## Li$_{2}$PbO$_{3}$ (lithium metaplumbate) (space group Cmc2$_{1}$)
PBEsol results
mean electron effective mass: 0.45 m_e

## rhombohedral graphite (C) (space group R-3m), -1% biaxial strain in the (0001) plane
GFN1-xTB (tight binding) results
energy relative to the unstrained cell: 8.265 meV/atom
mean in-plane stress, positive in tension: -15.83 GPa

## Rh$_{5}$B$_{4}$ (space group P6$_{3}$/mmc)
r2SCAN results
remark: doubtful
density of states within about 0.4 eV of the Fermi level: 0.314 states/eV per atom

## ZrSnSe$_{4}$, two-dimensional structure, -1.5% biaxial strain in its plane
PBE results
work function: 5.74 eV

## SbInS2Te (space group Imm2)
PBEsol results
remark: doubtful: the gap is so narrow that the bands may be inverted
mean electron effective mass: 0.51 m_e

## CsRbCl$_{2}$ (space group P-3m1), +2% biaxial strain in the (0001) plane
GW (G₀W₀@PBE) results
theoretical band gap: 7.60 eV

## Li2TaNbO6 (space group R3), -2% biaxial strain in the (0001) plane
PBEsol results
strain normal to the (0001) plane: 1.269 %

## Cu$_{2}$FeSnS$_{4}$ (CFTS) (space group Fmm2), +1.5% uniaxial strain along [100]
PBEsol results
net magnetic moment: 0.00 μB/atom

## ferroelectric orthorhombic zirconia
PBEsol results
volume: 11.2 Å³/atom
observed: volume 11.28 Å³/atom (diffraction)

## CoSb$_{2}$ (cobalt diantimonide) (space group Pnnm)
MACE-MPA-0 (machine-learned potential) results
volume: 20.7 Å³/atom

## Janus PtSSe, P3m1 order with 50% unlike pairs
PBE+D3(BJ) results
energy relative to the P3m1 order with 25% unlike pairs: -7.493 meV/atom

## MgFeClBr$_{3}$, two-dimensional structure, +4% uniaxial strain in its plane, at right angles to a shortest lattice vector
PBEsol results
lattice constant a: 3.639 Å
lattice constant b: 6.688 Å
mean distance to the nearest neighbour: 2.551 Å
height between the outermost atoms: 2.971 Å
shortest distance from Fe to its first shell of neighbours: 2.538 Å
longest distance from Fe to its first shell of neighbours: 2.622 Å

## Zr2Sn3O10 (space group Cmmm)
MACE-MPA-0 (machine-learned potential) results
formation energy: -2.46 eV/atom

## HfZrSnS6 (space group P3m1)
SevenNet-0 (machine-learned potential) results
lowest optical phonon at the zone centre (negative if imaginary): 46.71 cm⁻¹

## SnGeSe$_{2}$, two-dimensional structure
HSE06 results
theoretical band gap: 1.25 eV

## MgCdCo$_{4}$O$_{8}$ (space group F-43m), -0.75% biaxial strain in the (110) plane
PBE results
theoretical smallest direct gap: 0.595 eV

## SnSiGe$_{8}$C$_{2}$ (space group Cm), +1.6% biaxial strain in the (010) plane, other dimensions held
GFN1-xTB (tight binding) results
density of states within about 0.4 eV of the Fermi level: 0.355 states/eV per atom
energy relative to the unstrained cell: 6.132 meV/atom
mean in-plane stress, positive in tension: 2.873 GPa

## MoZrSe$_{4}$, two-dimensional structure, on the lattice of MoReSe4
PBE results
work function: 5.35 eV

## Ga$_{2}$SbAs (space group P-4m2), +3.38% shear strain between [100] and [001]
LDA results
mean distance to the nearest neighbour: 2.507 Å
shortest distance from As to its first shell of neighbours: 2.456 Å
longest distance from As to its first shell of neighbours: 2.491 Å

## ZrGeO$_{4}$ (zirconium germanate) (space group P4/nbm)
PBE results
elastic Debye temperature: 536.2 K

## TiSiO4 (space group Cmmm)
PET-OMat-S+D3(BJ) (machine-learned potential) results
volume: 9.2 Å³/atom

## NiSc (space group Pm-3m), +3% biaxial strain in the (001) plane, other dimensions held
r2SCAN results
remark: doubtful: the k-mesh, or the interpolation on it, may be too coarse
density of states within about 0.2 eV of the Fermi level: 0.660 states/eV per atom

## WSTe (space group P-6m2)
PBE+D3(BJ) results
lowest optical phonon at the zone centre (negative if imaginary): 29.10 cm⁻¹

## MoCSi (space group I4mm), -0.8% biaxial strain in the (001) plane
PBEsol results
strain normal to the (001) plane: 0.482 %

## CoNiSi (space group F-43m)
PBE results
density of states within about 0.2 eV of the Fermi level: 1.513 states/eV per atom
mean Fermi velocity: 1.984 10⁵ m/s
spin polarisation near the Fermi level: -63.08 %
largest spin moment on one atom: 1.183 μB

## Sr2ScTaO6 (space group P4/mmm)
PBEsol results
remark: doubtful
mean electron effective mass: 0.43 m_e

## MgSiN$_{2}$ (magnesium silicon nitride) (space group R3m)
LDA results
volume: 10.5 Å³/atom

## LiH2OCl (space group Cmcm), +1.5% biaxial strain in the (100) plane, other dimensions held
PBE results
remark: without LO-TO splitting
highest zone-center phonon frequency: 3391 cm-1

## InGa$_{3}$Al$_{2}$P$_{6}$ (space group P3m1)
MACE-MPA-0 (machine-learned potential) results
remark: without LO-TO splitting
highest zone-center phonon frequency: 432 cm-1

## Zr$_{2}$W$_{2}$C$_{3}$ (space group R3m)
r2SCAN results
formation energy: -0.55 eV/atom

## Ge3Si (space group P-4m2)
revPBE results
bulk modulus: 63 GPa

## GeSc$_{2}$SeTe$_{3}$ (space group Imm2), at 3 GPa
AM05 results
volume: 25.7 Å³/atom